Formula	Symmetry	Case	Method	Remark	Ionization energy [eV]	lab value
phenacite-type germanium nitride (0001) surface	-	t_film = 4.6 Å	GGA-PBEsol	-	6.14	-
alpha-cristobalite SiO2	P41212	(001) surface, 7.0 Å film	r²SCAN	-	8.44	SiO2 (amorphous): ionisation energy 9.4 eV
lead bromide	-	antimony replacing lead (Sb_Pb) in a sheet, 25% Sb doping	GGA-PBE	-	5.18	-
AlInN₂ (110) surface	P4/mmm, No. 123	t_film = 4.4 Å	revTPSS	-	3.73	-
CdZnTe2	I-42d	(110) surface, 6.7 Å film	HSE06@PBE	-	5.68	-
Janus SnSSe	P3m1	sheet, 1 layer	DFT-LDA	doubtful	6.16	-
Ga₂Al₃As₅	-	(100) slab, slab thickness ca. 8 Å, Miller indices {110} referred to the underlying cubic lattice	PBE0@PBE	-	5.96	-
chlorargyrite (silver chloride)	-	(001) slab, t_film = 11.2 Å	DFT-LDA	-	5.97	AgCl (Fm-3m): ionisation energy 6 eV (photoemission threshold)
TlSe-type thallium indium ditelluride (100) surface	-	t_film = 12.6 Å	HSE06@PBE	-	5.66	-
wurtzite indium nitride (11-20) surface	P6₃mc, No. 186	t_film = 7.1 Å	GGA-PBE	-	5.32	-
Li₂ClF (110) surface	P4/mmm, No. 123	t_film = 4.8 Å	PBEsol+D3(BJ)	doubtful: the cells may differ in a second way, such as a distortion that only some of them made, so their differences needn't come from the stated change	7.76	-
Ge₂CO₂	I-4m2, No. 119	2D slab, N = 5 layers	HSE06@PBE	-	8.46	-
BVS4	I-4	(100) surface, 5.1 Å film	HSE	-	6.42	-
KMgAs (11-20) surface	P6₃mc, No. 186	t_film = 4.5 Å	HSE06@PBE	-	3.42	-
orthorhombic germanium monosulfide	Pnma, No. 62	2D slab, N = 4 layers	DFT-LDA	-	4.87	GeS (orthorhombic (GeS-type, Pnma)): ionisation energy 5.7 eV (photoemission)
SrF2	Pnma	(001) surface, 3.7 Å film	DFT-LDA	-	8.44	SrF2 (Fm-3m): ionisation energy 10.96 eV (printed as work function, Fermi energy plus half the gap)